Compound, Symmetry, Case, Method, Remark, Result, experiment
rock salt YSe, Fm-3m, -, rSCAN, -, volume 24 Å³/atom, volume = 23.19 Å³/atom (diffraction)
rhombohedral Zr4NbC3N2, R-3m, -, PBEsol+DMFT, -, largest lasting moment of a d shell in the paramagnet 0.000 μB; largest instantaneous moment of a d shell 1.659 μB; mass enhancement of the quasiparticles 1.018, -
tetragonal VFe6Ir, P4/mmm, -, OFR2, doubtful: it includes the strain energy of another functional's geometry, formation energy -0.1 eV/atom, -
orthorhombic Mn4C3O, Cmmm, -, optPBE-vdW, doubtful: it includes the strain energy of another functional's geometry, formation energy -0.2 eV/atom, -
monoclinic Cr2AlInSe6, Cm, NM calculation, r²SCAN+rVV10, -, computed band gap 0.0 eV, -
tetragonal ErAuAg, I4mm, -, MACE-MPA-0 (machine-learned potential), -, elastic constant C44 37.73 GPa; Poisson's ratio (Hill average) 0.306; longitudinal speed of sound in a polycrystal 3.391 km/s; transverse speed of sound in a polycrystal 1.792 km/s; elastic Debye temperature 216.5 K, -
Au2HgSiS3Se, Cm, on the lattice of Ag2HgSiS3Se, M11, doubtful, computed smallest direct gap 5.537 eV, -
tetragonal SrAu3Sn, P4/nmm, -, SevenNet-0 (machine-learned potential), -, formation energy -0.5 eV/atom, -
cubic CoPO, P213, -, DFT-r2SCAN, -, hole mass (harmonic mean over directions) 2.392 m_e; shear modulus (Hill average) 115.5 GPa; Young's modulus (Hill average) 286.1 GPa; elastic constant C11 407.8 GPa; elastic constant C12 69.83 GPa, -
MgScGa6, P4/mmm, -, DFT (LDA), doubtful: it includes the strain energy of another functional's geometry, formation energy -0.3 eV/atom, -
hexagonal Y3Pd2In3, P-62m, -, DFT-HSE06, -, computed band gap 0.0 eV, -
tetragonal Ag12In3Sn, P4/mmm, -, HSEsol, -, computed band gap 0.0 eV, -